When WMoSi3C5 (space group R3m) is calculated with HSE06, the calculated bandgap energy is 0.00 eV.
When Nb3B4 (space group Immm) (+1% biaxial strain in the (100) plane) is calculated with HSE06, the average DOS within approximately ±0.2 eV of the Fermi level is 0.262 states/eV per atom, the strain energy is 4.147 meV atom⁻¹ and the mean in-plane normal stress in the tension-positive convention is 6.312 GPa.
We ran MACE-MPA-0+D3(BJ) (machine-learned potential) on InAlWO6 (space group P-31c) (-1.2% biaxial strain in the (11-20) plane) and found that its atomic volume is 11.1 A^3/atom.
We ran LDA on Mg2PdO4 (space group Cmmm) (remark: doubtful) and found that its conduction-band effective mass is 0.91 mₑ.
We ran PBEsol on VMoMnGe (space group F-43m) (remark: not the ground state) and found that its atomic volume is 13.1 A^3/atom.
When B1 lead(II) selenide (at 2 GPa) is calculated with TPSS, the atomic volume is 28.4 A^3/atom. Experiment gives PbSe (Fm-3m) at ambient pressure a volume of 28.71 Å³/atom (diffraction).
We ran MACE-MPA-0 (machine-learned potential) on PdPt5 (space group C2/m) (at 7.5 GPa) and found that its atomic volume is 15.2 A^3/atom.
We ran r²SCANh on CdZn3S4 (space group I-42m) and found that its calculated bandgap energy is 2.90 eV. In the lab, Cd0.25Zn0.75S (alloy, P63mc) shows a band gap of 3.2 eV (film, optical absorption).